{"formula": "tetragonal Cd5Al2Te8 (cadmium aluminum telluride)", "sg": "I-4m2", "xc": "HSE06", "calculated band gap [eV]": 1.89}
{"formula": "tetragonal BaSr3Ti4O12 (barium strontium titanium oxide)", "sg": "P4/mmm", "xc": "r2SCAN with the gap of HSE06, with independent particles", "film extinction coefficient at 633 nm": 0.00, "index of refraction of the film at 633 nm": 2.32}
{"formula": "orthorhombic Cu2SiS3", "sg": "Cmc2_1", "xc": "HSE06, on the structure from r2SCAN", "ion-clamped dielectric constant from the HSE06 hybrid functional": 6.65}
{"formula": "tetragonal RbScTe4 (rubidium scandium telluride)", "sg": "P4/nbm", "xc": "r2SCANh", "net magnetic moment μ [μB/atom]": 0.00}
{"formula": "trigonal AgSbTeO6", "sg": "P-31c", "xc": "r2SCAN", "phonon thermal conductivity κ_ph in the direction where it is highest, from the Boltzmann equation with r2SCAN at room temperature [W/(m·K)]": 5.67}
{"formula": "Hf3Se2", "sg": "I4/mmm", "case": "scheme: MBD-FI, parts: layers", "xc": "HSE06+TS", "exfoliation energy per unit area (HSE06+TS-vdW) [meV/Å^2]": 73.5}
{"formula": "tetragonal CaMnGe (calcium manganese germanide)", "sg": "P4/nmm", "xc": "r2SCAN", "highest magnetic moment on any atom [μ_B]": 3.91, "magnetization [T]": 0.00, "E(lowest non-FM order) − E(FM) [meV per magnetic atom]": -320, "measured": "ordered moment 3.34 μB (for Mn, by neutron diffraction, where another study found 3.8 μB)"}
{"formula": "orthorhombic CaCo2O4 (calcium cobalt oxide)", "sg": "Pnma", "xc": "r2SCAN", "phonon thermal conductivity κ_ph in the direction where it is highest, from the Boltzmann equation with r2SCAN at room temperature [W/(m·K)]": 49.51, "lattice thermal conductivity enhancement on isotopic purification at room temperature (r2SCAN) [%]": 1.36}
{"formula": "trigonal intermetallic Mn2Ga3", "sg": "P-3m1", "xc": "r2SCAN", "shear modulus of elasticity [GPa]": 51, "Young's modulus E [GPa]": 125}
{"formula": "orthorhombic Ba2BiSb2 (barium bismuth antimonide)", "sg": "Immm", "xc": "r2SCAN+rVV10, with independent particles", "film extinction coefficient at 365 nm": 2.38, "index of refraction of the film at 365 nm": 2.36}
{"formula": "orthorhombic intermetallic WRh5", "sg": "Cmcm", "xc": "r2SCAN", "volumetric mass density [g/cm3]": 13.85, "formation energy with respect to competing phases [meV/atom]": 18, "cohesive energy per atom [eV/atom]": 6.05, "electronic density of states at the Fermi level N(E_F) [per eV per atom]": 0.99}
{"formula": "β-aluminum titanate", "xc": "r2SCAN+rVV10", "volumetric mass density [g/cm3]": 3.74, "formation energy with respect to competing phases [meV/atom]": 33, "cohesive energy per atom [eV/atom]": 6.67, "measured": "density 3.68 g/cm³ (theoretical full density)"}
{"formula": "monoclinic HgAu2GeTe3Se", "sg": "Cm", "xc": "HSE06", "calculated E_g (direct) [eV]": 0.33}
{"formula": "monoclinic intermetallic Ca3NiSn3", "sg": "C2/m", "xc": "r2SCAN+rVV10", "average volume per atom [Å3/atom]": 25.8}
{"formula": "Cd4ZnS5", "sg": "R3m", "xc": "r2SCAN", "average volume per atom [Å3/atom]": 24.1}
{"formula": "monoclinic Al2SiTe(001)", "sg": "C2/m", "xc": "r2SCAN+rVV10", "γ_surf [J/m2]": 0.12}